First-principles data

HSE12s predicts that Au2CuSn4 [No. 12] has a theoretical band gap Eg of 0.0 eV.
DFT-HSE06 gives the (010) surface of HfTa2MoC4 [C2/m] (6.3 Å film) a theoretical band gap Eg of 0.0 eV.
DFT-PBEsol predicts that Mo4Mn5CrFe2 [No. 12] has a θD^el of 554.0 K.
r2SCAN+rVV10 gives sulfur-site chlorine (3-fold site) in Sb2S2Se [No. 12] (1 in 12) a theoretical largest energy gap near the Fermi level of 1.042 eV and a theoretical energy gap between occupied and unoccupied states of 0.000 eV. As measured, Sb2S2Se (alloy, Pnma) has a band gap of 1.42 eV (film, optical transmission).
SOGGA11 gives phosphorus-site tin (site 4 of 5) in In4Al2P5Sb [No. 1] (1 in 10) (remark: doubtful) a total magnetization of the cell of 0.003 Bohr magnetons and a largest local magnetic moment (spin contribution) of 0.000 Bohr magnetons.
PBEsol+U gives Zn substituting for Li in LiVPO5 [Pnma] (1 in 4) (remark: doubtful) a theoretical largest energy gap near the Fermi level of 0.618 eV.
WC gives molybdenum-site aluminum in Mo2Ga2C [No. 194] (1 in 16) a DOS within ~0.4 eV of EF of 0.416 states/eV per atom.
HSE03 gives NbWIrO9 [No. 143] a DOS within ~0.4 eV of EF of 0.267 states/eV per atom.